DFT results

TiMo in No. 38 | PBEsol | electron-phonon coupling constant λ 0.609 | electrons' mean free path at 300 K 3.008 nm
ZrTi3C4 in No. 221 | r2SCAN | electron-phonon coupling constant λ 0.232 | electrons' mean free path at 300 K 16.23 nm
TiRu7 in No. 35 | r2SCAN | electron-phonon coupling constant λ 0.760 | electrons' mean free path at 300 K 3.479 nm
ZrMoN in No. 129, uniaxial [110] strain of +1% | PBEsol | electron-phonon coupling constant λ 0.469 | electrons' mean free path at 300 K 7.402 nm
WMoAl2 in No. 6 | r2SCAN | electron-phonon coupling constant λ 0.465 | electrons' mean free path at 300 K 5.929 nm
IrGa2 in No. 225 | r2SCAN | electron-phonon coupling constant λ 0.753 | electrons' mean free path at 300 K 7.199 nm
PtPd6Au in Fm-3m | r2SCAN | electron-phonon coupling constant λ 0.349 | electrons' mean free path at 300 K 7.297 nm
Ti6PtAl in Pm-3 | PBEsol (remark: doubtful) | electron-phonon coupling constant λ 0.842 | electrons' mean free path at 300 K 1.314 nm
TaGeSi in No. 65 | PBEsol | electron-phonon coupling constant λ 0.273 | electrons' mean free path at 300 K 13.63 nm
alpha-Ti in P63/mmc, +1.5% biaxial strain in the (10-10) plane, other dimensions held | PBEsol | electron-phonon coupling constant λ 0.608 | electrons' mean free path at 300 K 2.530 nm [lab value: unstrained Ti (P63/mmc): electron–phonon coupling constant 0.38 (empirical, from tunnelling, Tc and specific heat)]
Heusler ScPd2Sn | PBEsol | electron-phonon coupling constant λ 0.752 | electrons' mean free path at 300 K 3.389 nm [lab value: electron–phonon coupling constant 0.52 (polycrystal, by McMillan's formula, inverted McMillan formula from Tc and the Debye temperature)]
NbW in No. 65, pressure: 7.5 GPa | PBEsol | electron-phonon coupling constant λ 0.261 | electrons' mean free path at 300 K 17.73 nm